DFT results

HSE06 gives Ni2CuGa3 (P-3m1) (on the lattice of Ni2CuAl3) a computed band-gap energy of 0.00 eV.
HSE06 predicts that K2ZnCl4 (I4/mmm) has a computed band-gap energy of 4.80 eV.
r2SCAN predicts that Ti4PdAg3 (No. 123) has a computed band-gap energy of 0.00 eV.
HSE06 predicts that Rb2KNaPt2C4 (Cm) has a computed band-gap energy of 1.51 eV.
BLYP predicts that Nb2Ru (No. 139) has a computed band-gap energy of 0.00 eV.
HISS predicts that Pd2Zn3 (R-3m) has a computed band-gap energy of 0.00 eV.
r2SCAN+rVV10+SOC gives Si2S3 (R-3m) a computed band-gap energy of 0.00 eV.
HSE06 predicts that ordered BeS0.5Se0.5 (No. 115) (+2% (100) biaxial strain) has a computed band-gap energy of 3.34 eV.
r2SCAN predicts that Na3BiS4 (No. 217) (using the Na3SbS4 cell parameters) has a computed band-gap energy of 1.08 eV.
r2SCANh predicts that ordered GeS0.5Se1.5 (No. 8) (-3.6% (001) biaxial strain) has a computed band-gap energy of 1.83 eV.
HSE06 gives HgGa4Sb4Te (No. 160) a computed band-gap energy of 0.49 eV.
GW (G₀W₀@PBE) gives rock-salt MgSe (sheared by +5.4% between the [110] and [001] axes) a computed band-gap energy of 2.65 eV. Experimentally, unstrained MgSe (zinc blende, F-43m) has a band gap of 4.05 eV (300 K).
r2SCANh predicts that MgBeHg2Te4 (No. 121) has a computed band-gap energy of 1.51 eV.
GW (G₀W₀@r2SCAN) gives hexagonal diamond Si (P63/mmc) (-1% biaxial strain in the (11-20) plane) a computed band-gap energy of 0.80 eV. When unstrained Si (4-layer polytype, P63/mmc) is measured, the band gap is 1.2 eV (optical transmission).
HSE06 predicts that Al4TiGeO10 (No. 38) has a computed band-gap energy of 5.07 eV.
r2SCAN+SOC predicts that Ba5In (P4/mmm) (-2.4% biaxial strain in the (100) plane) has a computed band-gap energy of 0.00 eV.
HSE12s+SOC predicts that BaYAu2 (No. 123) has a computed band-gap energy of 0.00 eV.
HSE06 gives NbRuIrCo (Pmmm) (at 6 GPa) a computed band-gap energy of 0.00 eV.
DD-RSH-CAM gives Pb2TeBr2 (R-3m) a computed band-gap energy of 2.50 eV.
HISS+SOC gives ordered MgS0.8Te0.2 (No. 160) a computed band-gap energy of 2.18 eV.
HSE06 predicts that scheelite ScVO4 has a computed band-gap energy of 4.11 eV. In the lab, ScVO4 (I41/amd) shows an optical gap of 3.49 eV (77 K, lowest band of the luminescence excitation spectrum).
HSE06 predicts that Zr2Mo3Al (R-3m) has a computed band-gap energy of 0.00 eV.
LDA+SOC gives Ba2CuZnAl2 (P-6m2) a computed band-gap energy of 0.00 eV.
HSE06 gives Ga2Al2BP5 (No. 160) (+0.5% (10-10) biaxial strain) a computed band-gap energy of 1.61 eV.
HSE06 predicts that CsTlHfF6 (No. 149) has a computed band-gap energy of 6.24 eV.
HSE06 predicts that ordered In2Si0.5Ge1.5O7 (No. 166) has a computed band-gap energy of 3.17 eV.
HISS predicts that CaNi3ZnAl (No. 10) has a computed band-gap energy of 0.00 eV.
r2SCAN gives SnHfGe2O7 (No. 5) a computed band-gap energy of 3.30 eV.
B3LYP gives Mg3CaO4 (No. 65) a computed band-gap energy of 6.27 eV.
PBEsol predicts that ordered In0.5Al0.5N (No. 115) (pressure: 3 GPa) has a computed band-gap energy of 1.16 eV. Measurements on In0.5Al0.5N (alloy, wurtzite, P63mc) find an optical gap of 2.56 eV (film, sputtered on sapphire, degenerate n-type 10^20-10^21 cm-3, Burstein-Moss shifted).
HSE12s gives Hf2SiN (No. 194) a computed band-gap energy of 0.00 eV.
HISS gives Cu2ZnSnSe4 (I-42m) (-1% biaxial strain in the (110) plane) a computed band-gap energy of 1.19 eV. Experimentally, unstrained Cu2ZnSnSe4 (tetragonal (kesterite or stannite), I-4) has a band gap of 0.95 eV (300 K, spectroscopic ellipsometry).